Computed values

Crystal	Symmetry	System	Method	Remark	Result	experiment
WPt2	-	(010) film, about 8 Å thick, with Ir for the outermost Pt	HSE06 hybrid DFT	-	calculated electronic band gap 0.0 eV	-
CaZn$_2$Ga$_3$	P6/mmm	-	DFT (PBEsol)	-	DOS near E$_F$ (about ±0.4 eV) 0.340 states/eV per atom	-
In$_3$GaP$_4$	I2$_1$2$_1$2$_1$	-	HSE06 hybrid DFT	-	calculated largest energy gap near the Fermi level 1.621 eV; calculated occupied-unoccupied gap 1.621 eV	In0.75Ga0.25P (P63mc): band gap 1.6 eV (nanostructure, 10 K, photoluminescence assigned to band-to-band emission)
LaSc$_5$Zn$_4$	P4/mmm	-	DFT (PBEsol)	-	bulk modulus B$_0$ 65 GPa	-
TlHCl$_2$	P2$_1$/m	2D slab, thickness 1 layer	HISS+SOC	-	electron affinity 3.4 eV	-
Mg$_2$RhSi	P6$_3$/mmc	-	r2SCAN+SOC	-	DOS near E$_F$ (about ±0.2 eV) 0.208 states/eV per atom	-
SnPt$_2$S$_4$Se$_2$	P3m1	neutral sulfur-site vacancy (site 4 of 4), 36-site supercell, all Δμ = 0 relative to the elemental phases	r2SCAN+rVV10	doubtful: it includes the strain energy of another functional's geometry	formation energy E$_f$ 2.4 eV	-
CuAlSSe	Ama2	-	DFT-LDA	doubtful: it includes the strain energy of another functional's geometry	formation energy per atom -0.7 eV atom⁻¹	-
LiBaP	P-6m2	(11-20) surface, 13.1 Å film	HISS	-	valence band maximum below the vacuum level 3.1 eV	-
LaPSe	Pnma	(110) surface, 10.3 Å film	HISS+SOC	-	electron affinity 3.0 eV	-
MgSc$_5$Ni$_4$	P4/mmm	(110) slab, 8.9 Å thin film	SG4	-	DOS near E$_F$ (about ±0.2 eV) 0.780 states/eV per atom	-
Ta2WVS8	P3m1	neutral sulfur vacancy defect (site 5 of 8), supercell size: 36 atoms, reference: pure elements	r2SCAN+D3(BJ)	doubtful: it includes the strain energy of another functional's geometry	formation energy E$_f$ 1.6 eV	-
La$_2$Ag$_3$Cu$_2$	C2/m	neutral lanthanum-site vacancy, 28-site supercell, all Δμ = 0 relative to the elemental phases	N12	doubtful: it includes the strain energy of another functional's geometry	formation energy E$_f$ 2.8 eV	-
CsCl-type RuSi	Pm-3m	Li substituting for Ru, 1 in 16	r2SCAN+SOC	-	DOS near E$_F$ (about ±0.4 eV) 0.183 states/eV per atom	-
K$_2$CaHfSe$_4$	P2/m	substitutional rubidium on the potassium site (site 2 of 2), 1-in-8 replacement	MACE-MPA-0 (machine-learned potential)	-	ΔE$_{sub}$ 0.3 eV	-
La$_2$Ru$_2$Al	Immm	(100) slab, 4.0 Å thin film	HSE06 hybrid DFT	-	DOS near E$_F$ (about ±0.2 eV) 0.589 states/eV per atom	-
BaNb$_6$AgO$_9$	Cm	close dopant pair	r2SCAN+D3(BJ)	doubtful: the reference from which the result counts may be unsound	binding energy E$_b$ of the defect pair (negative for attraction) -0.614 eV	-
TeSO$_4$	Cc	neutral lithium interstitial, 24-site supercell, all Δμ = 0 relative to the elemental phases	HSE06 hybrid DFT	-	formation energy E$_f$ -1.0 eV	-
CsLi$_2$BiBr$_6$	R-3	substitutional germanium on the bismuth site, 1-in-4 replacement	DFT (PBEsol)	-	ΔE$_{sub}$ 1.3 eV	-
InAl$_4$As$_2$Sb$_3$	Cm	-	optB88-vdW	doubtful: it includes the strain energy of another functional's geometry	formation energy per atom -0.3 eV atom⁻¹	-
FeAu4	I4/mmm	(001) surface, 9.9 Å film	PET-OMat-S (machine-learned potential)	-	surface energy 0.8 J m-2	-
SnSiGe2	Amm2	Co substituting for Si, 1 in 8	r2SCAN+rVV10	-	ΔE$_{sub}$ 1.6 eV	-
UCo	I2$_1$3	(110) slab, 8.8 Å thin film	DFT (PBEsol)	-	workfunction 3.5 eV	-
Hf$_2$MnCo$_3$	R-3m	neutral hafnium-site vacancy, periodic cell with 24 atoms	HISS	-	DOS near E$_F$ (about ±0.4 eV) 0.376 states/eV per atom; electron spin polarization in an energy window around E$_F$ 7.30 %; total magnetic moment per cell 25.58 μ_B; maximum site-projected spin moment 3.628 μ_B	-
BaMgAuGa$_2$	Imm2	-	optB88-vdW	-	DOS near E$_F$ (about ±0.2 eV) 0.468 states/eV per atom	-
Ge$_3$Si	Pmc2$_1$	neutral germanium-site vacancy (site 2 of 3), supercell of 32 atoms, under germanium-rich conditions	MS1	doubtful: it includes the strain energy of another functional's geometry	formation energy E$_f$ 3.2 eV	-
RhSn$_4$	I4$_1$/acd	-	HISS	doubtful	DOS near E$_F$ (about ±0.4 eV) 0.288 states/eV per atom	-
Co$_6$AgCu$_7$	Amm2	-	PET-OMat-S (machine-learned potential)	-	bulk modulus B$_0$ 153 GPa	-
CoNi$_2$	I4$_1$/amd	(001) slab, 5.2 Å thin film	PBEsol+DMFT	-	largest lasting magnetic moment of any d shell in the paramagnetic regime 1.811 μ_B; largest instantaneous d-electron local moment 1.933 μ_B	-
Y$_2$ZnAl	P4/mmm	(110) slab, 10.0 Å thin film	DFT (PBEsol)	-	workfunction 3.6 eV	-
PtPdNi$_2$Si$_3$Ge	Pm	-	r2SCAN meta-GGA	-	calculated electronic band gap 0.0 eV	-
HfTa$_6$Mo$_2$	C2/m	-	SCAN+rVV10	doubtful: it includes the strain energy of another functional's geometry	formation energy per atom -0.1 eV atom⁻¹	-